When Ru2Si (Pnma) is measured, the density is 9.75 g/cm³ (orthorhombic).
Task: estimate the DFT (PBEsol) result for Ru2Si in No. 62.
Answer: crystallographic density D_x 9.906 g/cm3, average distance from each atom to its closest neighbor 2.437 Å, length of lattice vector a 5.234 Å, b-axis lattice constant 3.992 Å, lattice parameter c 7.389 Å and average nearest-neighbor distance at the 13-coordinate Ru site 2.689 Å

Task: estimate the DFT (PBEsol) result for YIn2N3 in P-3m1.
Answer: crystallographic density D_x 7.603 g/cm3, average distance from each atom to its closest neighbor 2.357 Å, length of lattice vector a 3.369 Å, lattice parameter c 8.011 Å and average nearest-neighbor distance at the 6-coordinate In site 2.356 Å

Task: estimate the DFT (PBEsol) result for RhCo in No. 156 (ordered P3m1 structure with 12% unlike-atom pairs).
Answer: crystallographic density D_x 11.05 g/cm3, average distance from each atom to its closest neighbor 2.502 Å, length of lattice vector a 2.606 Å and lattice parameter c 16.54 Å

Measurements on ZnGa2Te4 (I-4) find a density of 5.67 g/cm³ (defect chalcopyrite, structure assignment uncertain) and a = 5.937, c = 11.87 Å (defect chalcopyrite, 298 K, structure uncertain).
Q: What does DFT (PBE) give for defect chalcopyrite ZnGa2Te4 in No. 82?
A: The crystallographic density D_x is 5.369 g/cm3, the average distance from each atom to its closest neighbor is 2.676 Å, the length of lattice vector a is 6.066 Å, the lattice parameter c is 12.02 Å and the average nearest-neighbor distance at the 4-coordinate Zn site is 2.691 Å.

Experimentally, YNbO4 (C2/c) has a density of 5.57 g/cm³ (β-fergusonite, calculated from cell) and a = 7.645, b = 10.999, c = 5.317 Å (structure refinement by Weitzel & Schröcke, on the paper's own axes).
Task: estimate the DFT (PBEsol) result for monoclinic YNbO4.
Answer: crystallographic density D_x 5.637 g/cm3, average distance from each atom to its closest neighbor 1.952 Å, length of lattice vector a 6.993 Å, b-axis lattice constant 10.90 Å, lattice parameter c 5.055 Å and β (conventional cell) 131.3 °

Task: estimate the DFT (PBEsol) result for Ca2InSb in No. 38.
Answer: crystallographic density D_x 4.489 g/cm3, average distance from each atom to its closest neighbor 3.090 Å, length of lattice vector a 4.354 Å, b-axis lattice constant 4.635 Å, lattice parameter c 11.61 Å and average nearest-neighbor distance at the 9-coordinate In site 3.227 Å

Task: estimate the DFT (PBEsol) result for VMoO5 in I4mm.
Answer: crystallographic density D_x 3.306 g/cm3, average distance from each atom to its closest neighbor 1.805 Å, length of lattice vector a 5.065 Å, lattice parameter c 8.884 Å and average nearest-neighbor distance at the 5-coordinate V site 1.811 Å

Q: What does DFT (PBEsol) give for Sn2SSe in No. 166 (ordered R-3m structure with 25% unlike-atom pairs)?
A: The crystallographic density D_x is 5.795 g/cm3, the average distance from each atom to its closest neighbor is 2.913 Å, the length of lattice vector a is 4.136 Å and the lattice parameter c is 80.89 Å.

In experiments on HfSi (Pnma), the density is 10.27 g/cm³ (FeB type) and a = 6.889, b = 3.772, c = 5.223 Å (diffraction, on the paper's own axes).
Q: What does DFT (PBE) give for FeB-type HfSi in Pnma?
A: The crystallographic density D_x is 10.00 g/cm3, the average distance from each atom to its closest neighbor is 2.590 Å, the length of lattice vector a is 6.898 Å, the b-axis lattice constant is 3.792 Å, the lattice parameter c is 5.245 Å and the average nearest-neighbor distance at the 7-coordinate Hf site is 2.758 Å.

In the lab, unstrained Cu (ccp, Fm-3m) shows a density of 8.94 g/cm³ (293 K).
Task: estimate the DFT (PBE) result for Cu in Fm-3m (+3% biaxial strain in the (110) plane).
Answer: crystallographic density D_x 8.481 g/cm3, average distance from each atom to its closest neighbor 2.515 Å, smallest first-neighbour distance of copper 2.515 Å and maximum distance from Cu to its first-shell neighbors 2.645 Å

In experiments on SrCaGe (Pnma), a = 8.124, b = 4.949, c = 9.184 Å (single crystal, single-crystal X-ray diffraction, on the paper's own axes).
Q: What does DFT (PBE) give for SrCaGe in No. 62?
A: The crystallographic density D_x is 3.576 g/cm3, the average distance from each atom to its closest neighbor is 3.138 Å, the length of lattice vector a is 8.151 Å, the b-axis lattice constant is 4.972 Å, the lattice parameter c is 9.182 Å and the average nearest-neighbor distance at the 9-coordinate Ge site is 3.315 Å.

Experimentally, unstrained GaAs (zincblende, F-43m) has a density of 5.3 g/cm³ (300 K).
Q: What does DFT (PBE) give for zinc-blende GaAs in F-43m (-1.5% biaxial strain in the (110) plane)?
A: The crystallographic density D_x is 5.173 g/cm3, the average distance from each atom to its closest neighbor is 2.462 Å, the smallest first-neighbour distance of arsenic is 2.462 Å, the maximum distance from As to its first-shell neighbors is 2.480 Å and the strain perpendicular to the (110) plane is 0.827 %.

When Cd3Sb2 (monoclinic) is measured, the density is 7.07 g/cm³.
Q: What does DFT (r2SCAN) give for Cd3Sb2 in No. 224?
A: The crystallographic density D_x is 6.236 g/cm3, the average distance from each atom to its closest neighbor is 2.928 Å, the length of lattice vector a is 6.763 Å and the average nearest-neighbor distance at the 4-coordinate Cd site is 2.928 Å.

Task: estimate the DFT (r2SCAN) result for AgCu2In in F-43m.
Answer: crystallographic density D_x 9.374 g/cm3, average distance from each atom to its closest neighbor 2.720 Å, length of lattice vector a 6.281 Å and average nearest-neighbor distance at the 8-coordinate In site 2.720 Å

Task: estimate the DFT (PBEsol) result for CsPbI3 in I4/mcm.
Answer: crystallographic density D_x 5.082 g/cm3, average distance from each atom to its closest neighbor 3.303 Å, length of lattice vector a 8.614 Å, lattice parameter c 12.70 Å and closest interatomic contact involving lead 3.157 Å

Task: estimate the rev-vdW-DF2 result for Pb3GeO4 in No. 8.
Answer: crystallographic density D_x 8.166 g/cm3, average distance from each atom to its closest neighbor 2.159 Å, length of lattice vector a 5.675 Å, b-axis lattice constant 5.642 Å, lattice parameter c 9.631 Å and β (conventional cell) 90.49 °